| Formula | Symmetry | Case | Theory | Remark | Result | observed |
|---|---|---|---|---|---|---|
| TiSSe | I212121 | - | DFT (PBEsol) | - | first-shell Ti bond distance (max.) 2.386 angstrom | - |
| HfO2 | P42/nmc | - | hybrid DFT (HSE06) | - | electron band mass 0.85 mₑ | - |
| SnSeTe | P1 | on the lattice of WSeTe | DFT-LDA | - | D(E) averaged from about 0.4 eV below to about 0.4 eV above EF 0.421 states/eV per atom | - |
| Cd3STe2 | P3m1 | - | PET-OMAD-S (machine-learned potential) | - | Voigt–Reuss–Hill shear modulus 13.75 GPa; Young's modulus E in the Hill approximation 37.37 GPa; elastic modulus C11 62.10 GPa; elastic modulus C12 36.16 GPa; elastic modulus C13 31.85 GPa; elastic modulus C33 75.69 GPa | - |
| Zr3SnSe6Te2 | P1 | at a pressure of 2 GPa | r2SCAN+D3(BJ) | - | first-shell Se bond distance (max.) 2.837 angstrom; dilatation ΔV/V -5.922 % | - |
| Ni6AgAl2 | Fmmm | at the lattice parameters of Pd6AgAl2 | HSE12s | - | calculated VBM–CBM gap 0.00 eV | - |
| TiPt6Ge6 | P6/mmm | - | r2SCAN+rVV10 | - | magnetization M 0.09 μB/atom | - |
| AuRhO2 | R-3m | applied [1-100]–[0001] shear of +3.6% | SCAN0 | - | calculated VBM–CBM gap 2.56 eV | - |
| delafossite AgScO2 | R-3m | - | B3LYP | - | cell volume per atom 14.2 Å3/atom | - |
| B20 RuGe | - | under uniaxial strain of +1.5% in the [001] direction, other dimensions fixed | DFT (r2SCAN) | - | ΔE vs. the undeformed cell 2.313 meV atom⁻¹; uniaxial stress σ (positive in tension) 3.653 GPa | - |
| CuAlO2 | R3m | - | rigid-ion Morse (force field) | - | Voigt–Reuss–Hill shear modulus 45.81 GPa; Young's modulus E in the Hill approximation 127.9 GPa; elastic modulus C11 313.5 GPa; elastic modulus C12 165.3 GPa; elastic modulus C13 147.1 GPa; elastic modulus C33 300.9 GPa | - |
| ScPO4 | Cmcm | - | DFT-LDA | doubtful: it includes the strain energy of another functional's geometry | ΔEf -3.17 eV/atom | - |
| Ti4N2O5 | I4cm | at the lattice parameters of Zr4N2O5 | DFT (PBEsol) | - | electron band mass 4.54 mₑ | - |
| RhCo6 | C2/m | +0.5% biaxial strain in the (001) plane | DFT (r2SCAN) | - | unit-cell parameter a 10.95 angstrom; b 2.570 angstrom; unit cell dimension c 6.161 angstrom; calculated density 9.414 g/cm3; ⟨dNN⟩ 2.476 angstrom; minimum first-shell distance around Co 2.452 angstrom | - |
| ZrSnPtSe6 | P3m1 | - | r2SCAN+D3(BJ) | - | ΔEf -0.82 eV/atom | - |
| Pb2HfZrO6 | Fm-3m | - | DFT (r2SCAN) | - | calculated Eg (direct) 2.892 eV | - |
| Pb4SSeTe2 | Imma | 46% unlike-species pairs, Imma ordering | hybrid DFT (HSE06) | - | total energy with respect to the Cmmm-ordered phase -42.26 meV atom⁻¹ | - |
| CoPtPd2 | I-4m2 | - | HSEsol | - | D(E) averaged from about 0.2 eV below to about 0.2 eV above EF 0.691 states/eV per atom; electron spin polarization in an energy window around EF -50.14 %; maximum atom-resolved spin moment 2.543 μB | - |
| Ir2Ni2GeSi | P4mm | - | hybrid DFT (HSE06) | without LO-TO splitting | ω_max(Γ) 436 1/cm | - |
| Nb4GaC2P | P-6m2 | - | optPBE-vdW | - | cell volume per atom 14.3 Å3/atom | - |
| MnPdN2 | I-42d | -1.2% uniaxial strain along [100] | DFT (PBEsol) | - | cell volume per atom 10.8 Å3/atom | - |
| SrCa5Pt3Li3 | Cm | at a pressure of 1 GPa | r2SCAN+SOC | doubtful: the average over energy may be far from the value at the Fermi level itself, and can even change the other way | D(E) averaged from about 0.4 eV below to about 0.4 eV above EF 0.523 states/eV per atom | - |
| YPd2Sn2 | I4/mmm | - | r2SCAN+SOC | - | D(E) averaged from about 0.2 eV below to about 0.2 eV above EF 0.487 states/eV per atom | - |
| LuSe | P63/mmc | on the lattice of LuTe | DFT (PBEsol) | - | D(E) averaged from about 0.2 eV below to about 0.2 eV above EF 0.383 states/eV per atom | - |
| Pb2NbIrO6 | Fm-3m | - | PBEsol+DMFT | - | calculated VBM–CBM gap 1.28 eV | - |
| GdVO4 | I41/amd | - | DFT (r2SCAN) | - | maximum atom-resolved spin moment 6.751 μB | - |
| YTiAu6 | P1 | 50% unlike-species pairs, P1 ordering | hybrid DFT (HSE06) | - | calculated VBM–CBM gap 0.00 eV | - |
| CrAs | I41md | on the lattice of VAs | DFT (r2SCAN) | - | calculated VBM–CBM gap 0.00 eV | unstrained CrAs (Pnma): band gap = 0 eV (a metal, no gap) |
| Ba2WTiO6 | Fm-3m | - | hybrid DFT (HSE06) | - | cell volume per atom 12.9 Å3/atom | - |
| Mn2Pt2PdNi | P4mm | - | DFT-LDA | doubtful: it relaxed to a cell whose proportions differ from the given one's by over 8% | ΔEf -0.02 eV/atom | - |
| Pb3SSe2 | P-3m1 | (0001) plane strained biaxially by -0.75% | DFT (PBEsol) | - | ΔE vs. the undeformed cell 0.806 meV atom⁻¹; ⟨σ∥⟩ (tension positive) -0.583 GPa | - |
| NbSnSe4 | - | two-dimensional crystal, +1% in-plane biaxial strain | DFT-LDA | - | D(E) averaged from about 0.2 eV below to about 0.2 eV above EF 0.513 states/eV per atom | - |